Simulation summary

Crystal & Space group & System & Functional & Remark & Average volume per atom [Å^3/atom] & observed \\
\hline
S & P3221 & +1.5% uniaxial strain along [0001] & rVV10 & doubtful: it relaxed to a cell whose proportions differ from the given one's by over 8% & 24.1 & unstrained S (Fddd): volume = 25.52 Å³/atom (diffraction) \\
CaSnF6 & P312 & - & PET-MAD-S 1.6 (machine-learned potential) & - & 15.2 & - \\
rhombohedral PbSc₂RuO₆ & R3, No. 146 & biaxially strained by +2% in the (0001) plane & r2SCAN meta-GGA & - & 12.9 & - \\
Ta6O & C2/m & +2.4% biaxial strain in the (001) plane & r2SCAN+SOC & - & 16.7 & - \\
tetragonal HfTiN₂S & I4mm, No. 107 & biaxially strained by +0.5% in the (001) plane & MS0 & - & 18.4 & - \\
orthorhombic CaRuZn & Imma, No. 74 & - & N12 & - & 17.8 & - \\
rhombohedral ordered Na₀.₅Li₀.₅SnI₃ & R3, No. 146 & - & PET-MAD-S 1.6 (machine-learned potential) & - & 38.6 & - \\
monoclinic NiV₂O₆ (nickel metavanadate) & C2/m, No. 12 & - & GGA-PBEsol & - & 12.3 & NiV2O6 (P-1): volume = 10.88 Å³/atom (diffraction) \\
ThSe2Cl2 & C2/m & +3% biaxial strain in the (001) plane & MACE-MPA-0+D3(BJ) (machine-learned potential) & - & 29.8 & - \\
cubic MgScCuSn & F4̄3m, No. 216 & - & HSE06 hybrid DFT & - & 19.4 & - \\
GaAl3P3Sb & Amm2 & - & MACE-MPA-0 (machine-learned potential) & - & 22.7 & - \\
rhombohedral B₂PSb & R3m, No. 160 & uniaxial strain ∥ [112̄0]: +1% & SevenNet-l3i5+D3(BJ) (machine-learned potential) & - & 14.3 & - \\
tetragonal ordered Cd₀.₇₅Zn₀.₂₅Se & I4̄2m, No. 121 & - & DFT-LDA & - & 26.0 & - \\
orthorhombic KHg₂AlS₄ & I222, No. 23 & under an applied pressure of 1 GPa & DFT-LDA & - & 23.0 & - \\
trigonal Ti₂N (dititanium nitride) & P3̄m1, No. 164 & - & HSEsol & - & 11.9 & Ti2N (I41/amd): volume = 12.58 Å³/atom (diffraction) \\
cubic TiVCr₄ & F4̄3m, No. 216 & - & MS-PBEl & - & 12.7 & - \\
CdZn3STe3 & R3m & - & r2SCAN meta-GGA & - & 27.7 & - \\
tetragonal Ti₄ZrN₄ & I4/m, No. 87 & biaxially strained by -4.5% in the (001) plane & GFN1-xTB (tight binding) & - & 10.0 & - \\
BaGa2Te4 & Cccm & - & DFT-LDA & - & 32.7 & - \\
trigonal Hf₂WC₃ & P3̄m1, No. 164 & - & r2SCAN meta-GGA & - & 11.7 & - \\
monoclinic CuAgGeS₂Te & Cm, No. 8 & biaxially strained by +3% in the (010) plane & r2SCANh & - & 23.8 & - \\
rhombohedral AgSbTe₂ (silver antimony telluride) & R3̄m, No. 166 & - & PET-OMAD-S (machine-learned potential) & - & 27.0 & AgSbTe2 (P4/mmm): volume = 27.91 Å³/atom (293 K, diffraction) \\
tetragonal ordered Mg₀.₂Zn₀.₈S₀.₂Se₀.₈ & I4̄m2, No. 119 & - & GGA-PBEsol & - & 22.4 & - \\
rhombohedral Zr₂NiGa₃ & R3̄m, No. 166 & - & SevenNet-0 (machine-learned potential) & - & 16.3 & - \\
cubic La₆Al₂O & Fm3̄m, No. 225 & - & HSE06 hybrid DFT & - & 29.2 & - \\
trigonal Zn₂Cd₄SeTe₅ & P3m1, No. 156 & biaxially strained by -1.5% in the (0001) plane & BEEF-vdW & - & 33.1 & - \\
hexagonal CrNi₅ & P6̄2m, No. 189 & - & HISS & doubtful & 12.1 & - \\
orthorhombic BaLuAgSe₃ & Cmcm, No. 63 & - & WC & - & 25.6 & - \\
cubic perovskite strontium metasilicate & - & - & PET-MAD-S 1.6 (machine-learned potential) & - & 9.8 & SrSiO3 (C2/c): volume = 14.87 Å³/atom (293 K, diffraction) \\
chalcopyrite zinc tin nitride & I4̄2d, No. 122 & under an applied pressure of 2.5 GPa & BLYP+U & - & 14.0 & - \\
orthorhombic TaMo & Imma, No. 74 & - & r2SCAN+SOC & - & 16.7 & - \\
WMoAl2 & Cmmm & - & GGA-PBEsol & - & 15.1 & - \\